First-principles data

r²SCAN+SOC predicts that MgSc2Au (Fm-3m) has an average volume per atom of 20 Å3/atom. PBEsol predicts that AlIn3P3Sb (Pm) has an average volume per atom of 26 Å3/atom. LDA predicts that ZrTiZn (I4mm) has an average volume per atom of 17 Å3/atom. HSE06 predicts that Ir2PtNi (I-4m2) (-0.75% biaxial strain in the (001) plane) has an average volume per atom of 13 Å3/atom. PET-MAD-S 1.6 (machine-learned potential) predicts that SrMg2PtSn (Fmm2) has an average volume per atom of 25 Å3/atom. HSE06 gives ScInAlN3 (P3m1) (-1% biaxial strain in the (0001) plane) an average volume per atom of 11 Å3/atom. r²SCAN+rVV10 predicts that SrTa2O6 (C2/m) has an average volume per atom of 15 Å3/atom. When SrTa2O6 (Pnma) is measured, the volume is 13.12 Å³/atom (diffraction). PET-OMat-S (machine-learned potential) predicts that Zr3In2Si (P4/mmm) has an average volume per atom of 21 Å3/atom. PET-OMAD-S (machine-learned potential) predicts that B3As2Sb (I-4m2) ((001) biaxial strain, ε = -2%) has an average volume per atom of 15 Å3/atom. OFR2 predicts that VZn2Al (P4/mmm) has an average volume per atom of 14 Å3/atom. PET-OMAD-S (machine-learned potential) predicts that ZnSiO3 (R32) has an average volume per atom of 9 Å3/atom. In the lab, ZnSiO3 (C2/c) shows a volume of 11.05 Å³/atom (diffraction). rVV10 predicts that InSb3STe3Se2 (Cm) has an average volume per atom of 31 Å3/atom. BEEF-vdW gives Au4Ag (C2/m) an average volume per atom of 19 Å3/atom. r²SCAN+D3(BJ)-ATM predicts that AgCdGaSe3 (Cm) has an average volume per atom of 26 Å3/atom. PET-OMAD-S (machine-learned potential) gives ordered CdS0.2Te0.8 (Imm2) an average volume per atom of 32 Å3/atom. PBEsol gives chalcopyrite ZnSnP2 (I-42d) an average volume per atom of 22 Å3/atom.